A neutral Pt vacancy in Pt2CuAl (P4/mmm) (32-atom cell, from the pure elements) was studied in PBEsol, where its ΔEf equals 2.11 eV.
The (110) surface of Y2Sc3N5 (I4/mmm) (4.7 Å film) was studied in PBEsol, where its surface formation energy equals 1.11 J/m^2.
Cd1 In4 O8 Zn1 (F-43m) was studied in PBE, where its alloy formation enthalpy from the Fd-3m parent compounds CdIn2O4 and ZnIn2O4 equals 9.733 meV atom⁻¹.
Within LDA, As1 In2 P1 (P3m1) is found to have a lattice parameter along the a axis of 4.189 angstrom and a lattice parameter c of 20.56 angstrom.
Within PBE, the (110) surface of RuIr (P4/mmm) (5.7 Å film) (remark: doubtful: it includes the strain energy of another functional's geometry) is found to have a surface formation energy of 3.19 J/m^2.
Within PBE, a 2D sheet of Mo1 Te4 W1 (C2/m) (3 layers thick) is found to have a computed E_gap of 0.80 eV.
Within PBE, the diamond cubic Si(111) surface (Fd-3m) (12.6-Å-thick slab passivated with hydrogen) is found to have a computed E_gap of 1.00 eV. In experiments on bulk Si (cubic, Fd-3m), the band gap is 1.11 eV.
tetragonal SrTiO3 was studied in rigid-ion Morse (force field) (remark: doubtful), where its cell volume per atom equals 12.1 Å3/atom. When it is measured, the volume is 11.84 Å³/atom (diffraction).
Within PBEsol, the Li1 Ni1 O2(100) surface (C2/m) (film thickness 9.5 Å) is found to have a valence band maximum below the vacuum level of 6.34 eV.
Within PBE, Au_Zn in As2 Sn1 Zn1 (P-4m2) (site fraction 1/8) (remark: doubtful) is found to have a substitution energy of 0.97 eV.
Vac_Si⁰ in O2 Si1 (Ima2) (48-site supercell) was studied in PBEsol, where its M_tot per cell equals 4 μ_B and its highest spin magnetic moment among all atomic sites equals 0.723 μ_B.
Si_Ge⁰ in Ge2 N8 Si3 Sn1 (C2) (28-site supercell) was studied in GLLB-SC, where its computed largest energy gap near the Fermi level equals 4.070 eV and its computed energy gap between occupied and unoccupied states equals 4.070 eV.